r²SCAN-L predicts that ScTiIr (#62) (remark: doubtful: it includes the strain energy of another functional's geometry) has an E_f of -0.83 eV atom⁻¹. PBEsol gives MoRu4Co (P-6m2) an E_f of 0.09 eV atom⁻¹. r²SCAN+rVV10 gives Al3AsSb2 (I-4m2) an E_f of -0.33 eV atom⁻¹. PBEsol predicts that ordered Ca2NBr0.5I0.5 (#166) has an E_f of -1.44 eV atom⁻¹. MS-PBEl predicts that RuIr (#141) (remark: doubtful: it includes the strain energy of another functional's geometry) has an E_f of -0.03 eV atom⁻¹. LDA predicts that YWAs3 (#11) (remark: doubtful: it includes the strain energy of another functional's geometry) has an E_f of -0.09 eV atom⁻¹. PBEsol predicts that Ti2Fe3As2 (#160) has an E_f of -0.62 eV atom⁻¹. r²SCAN+D3(BJ)-ATM predicts that In8Ge2Sb4SeS (Amm2) has an E_f of -0.25 eV atom⁻¹. LDA predicts that Ni4Al (#74) (remark: doubtful: it includes the strain energy of another functional's geometry) has an E_f of -0.31 eV atom⁻¹. r²SCAN+rVV10 predicts that CaSnCd2O4 (#25) (remark: doubtful: it includes the strain energy of another functional's geometry) has an E_f of -1.68 eV atom⁻¹. rev-vdW-DF2 gives ordered ZrBr1.5Cl0.5I2 (#1) an E_f of -1.51 eV atom⁻¹. HSE06+D3(BJ) predicts that Nb2CSe2 (R-3m) (remark: doubtful: it includes the strain energy of another functional's geometry) has an E_f of -0.92 eV atom⁻¹. rev-vdW-DF2 predicts that arsenic(III) selenide (#12) has an E_f of -0.10 eV atom⁻¹. In the lab, As2Se3 (P21/c) shows a formation enthalpy of -85.9 kJ/mol (at 298 K, by fluorine combustion calorimetry). PBEsol predicts that TaV3Ga2C2 (P3m1) has an E_f of -0.58 eV atom⁻¹. r²SCAN+D3(BJ) predicts that Ti2CF2 MXene has an E_f of -2.44 eV atom⁻¹. PBEsol gives MgBiO3 (#148) an E_f of -1.67 eV atom⁻¹. r²SCAN+SOC predicts that ordered Ba0.5Sr0.5 (#164) has an E_f of 0.03 eV atom⁻¹. HSE06 gives Ni3Al (Pmmn) (remark: doubtful: it includes the strain energy of another functional's geometry) an E_f of -0.34 eV atom⁻¹. Experiment gives Ni3Al (L1_2, Pm-3m) a formation enthalpy of -36.6 kcal/mol. r2SCAN gives InAu2Sb (#187) an E_f of -0.17 eV atom⁻¹. PET-OMat-S (machine-learned potential) predicts that SrAu2Sn2 (#11) has an E_f of -0.58 eV atom⁻¹. PBEsol predicts that MgSc2Au4In (#166) has an E_f of -0.72 eV atom⁻¹. r2SCAN predicts that Sc4Y4As4Bi3Sb (#160) has an E_f of -1.36 eV atom⁻¹. r²SCAN+D3(BJ) predicts that AuInTe2 (#49) has an E_f of -0.27 eV atom⁻¹. MACE-MPA-0 (machine-learned potential) predicts that ScBiGa4Al2N8 (#6) has an E_f of -0.66 eV atom⁻¹. PBEsol gives Ba3Lu4O9 (#146) an E_f of -3.30 eV atom⁻¹. AM05 predicts that LaPtAuSi2 (#129) (remark: doubtful: it includes the strain energy of another functional's geometry) has an E_f of -0.99 eV atom⁻¹. PBEsol gives BaVF6 (R-3m) an E_f of -3.32 eV atom⁻¹. WC predicts that Cs2InBr5 (#107) (remark: doubtful: it includes the strain energy of another functional's geometry) has an E_f of -1.49 eV atom⁻¹. rVV10 predicts that Sb4S3Te3 (P2/m) has an E_f of -0.20 eV atom⁻¹. PET-MAD-S 1.6 (machine-learned potential) gives ordered Cs0.25Rb0.75Hg (#1) an E_f of -0.23 eV atom⁻¹. rVV10 gives ordered GeSe0.25Te0.125S0.625 (#8) an E_f of -0.32 eV atom⁻¹. TM predicts that gallium orthotantalate (#33) (remark: doubtful: it includes the strain energy of another functional's geometry) has an E_f of -2.48 eV atom⁻¹.